Simulation summary

K$_{2}$Na$_{2}$TiTe$_{4}$ (space group #21) (+2% biaxial strain in the (100) plane) was studied in MACE-MPA-0+D3(BJ) (machine-learned potential), where its volume equals 37.7 Å³ per atom.
K$_{2}$Be$_{2}$PAs (space group #187) was studied in DFT (PBEsol), where its volume equals 21.3 Å³ per atom.
cubic BaCl$_{2}$ (space group #225) was studied in DFT-LDA, where its volume equals 30.4 Å³ per atom. Experiment gives it a volume of 32.95 Å³/atom (diffraction).
AuGaTe2 (space group I-42d) (+3.6% uniaxial strain along [110]) was studied in r2SCAN meta-GGA, where its volume equals 30.4 Å³ per atom.